First-principles data

- MoN2F4 (P-1), -1.6% uniaxial strain along [100]: r2SCAN+rVV10 magnetic moment per atom 0.3 μB/atom
- Mg5S3Te2 (Imm2): DD-RSH-CAM theoretical VBM–CBM gap 3.2 eV
- La3Al4Ge2 (lanthanum aluminum germanide) (P-62m): PBEsol ΔEf -0.6 eV per atom
- In2Ga3P3Sb2 (R3m): PBEsol+D3(BJ) average volume per atom 25 Å^3/atom
- SrRhGe2Si (I4mm): SevenNet-0 (machine-learned potential) elastic constant C44 19.19 GPa, ν_VRH 0.409, longitudinal wave speed cL in a polycrystal 4.311 km s⁻¹, vt (polycrystal) 1.690 km s⁻¹, Debye temperature derived from elastic moduli 210.7 K
- BaErB2O6 (R-3): PBEsol Hill-averaged shear modulus GH 30.92 GPa, modulus of elasticity (Hill average) 82.48 GPa, elastic constant C11 171.9 GPa, elastic constant C12 67.53 GPa, elastic constant C13 63.19 GPa, elastic constant C33 78.92 GPa
- SiGe4C (P3m1), ε_[1-100] = +2.25%, uniaxial: r2SCAN+SOC average volume per atom 19 Å^3/atom
- intermetallic TiAuAl (F-43m): r2SCAN bulk modulus B0 131 GPa
- Y2PdAg (P4/mmm), -1% biaxial strain in the (110) plane: HSE06 (remark: without LO-TO splitting) ω_max(Γ) 174 cm⁻¹
- GaP (P63/mmc): GFN1-xTB (tight binding) average volume per atom 19 Å^3/atom [measured: GaP (F-43m): volume 20.24 Å³/atom (diffraction)]
- Ga4Al3NP6 (R3m): PBEsol average volume per atom 19 Å^3/atom
- ZrV2N3 (zirconium vanadium nitride) (P4/mmm), same cell size and shape as ZrTi2N3: r2SCAN ⟨dNN⟩ 2.104 Å, mean distance between the vanadium site and the 6 closest atoms 2.177 Å
- Ir2SbAsSe2 (P21), ε_[001] = -1.5%, uniaxial: PET-OMAD-S (machine-learned potential) energy difference ΔE with respect to the unstrained lattice 3.433 meV/atom, longitudinal stress in uniaxial tension (+) or compression (−) -3.948 GPa
- CdZnS2 (cadmium zinc sulfide) (P3m1), under biaxial strain of +2% in the (0001) plane: Stillinger-Weber (force field) average volume per atom 23 Å^3/atom
- RuIrGa2 (P4/mmm): PBEsol Hill-averaged shear modulus GH 103.1 GPa, modulus of elasticity (Hill average) 270.3 GPa, elastic constant C11 375.3 GPa, elastic constant C12 169.4 GPa, elastic constant C13 173.8 GPa, elastic constant C33 364.5 GPa
- K3InI4 (potassium indium iodide) (I4/mmm), ε_[100] = +1%, uniaxial: LDA energy difference ΔE with respect to the unstrained lattice 0.514 meV/atom, longitudinal stress in uniaxial tension (+) or compression (−) 0.409 GPa
- RbNa2H2F (I4/mmm): PBEsol theoretical smallest valence-to-conduction band gap at the same k-point 3.878 eV
- spinel CdAl2O4, under +3% shear between [110] and [001]: PBEsol static dielectric constant 10
- Mg4SnSiO8 (P3m1): PET-OMAD-S+D3(BJ) (machine-learned potential) average volume per atom 11 Å^3/atom
- intermetallic ZrRuFePb (F-43m): r2SCAN (remark: without LO-TO splitting) ω_max(Γ) 212 cm⁻¹
- intermetallic PtAg2 (Cmcm): r2SCAN average volume per atom 17 Å^3/atom
- intermetallic Ti4Al3 (P6/mmm), under +3% shear between [1-100] and [0001]: MACE-MPA-0 (machine-learned potential) (remark: without LO-TO splitting) ω_max(Γ) 414 cm⁻¹
- ZnGeO3 (Amm2): revTPSS average volume per atom 15 Å^3/atom
- ZrGeC2 (P3m1): RPA@r2SCAN ΔEf 0.2 eV per atom